Calculated properties

Crystal, Space group, System, observed, Theory, Calculated energy band gap [eV]
Ga3Al3P4Bi2, Pmm2, keeping the Ga3Al3P4Sb2 lattice, -, HSE06, 0.81
LaNi2P2, I4/mmm, under 5 GPa, "LaNi2P2 (I4/mmm) at ambient pressure: band gap = 0 eV (a metal, no gap)", optB88-vdW, 0.00
CaY2Ag2Au, I4mm, -, -, HISS, 0.00
InAl3P2Sb2, R3m, +0.5% biaxial strain in the (0001) plane, -, r²SCAN0, 2.07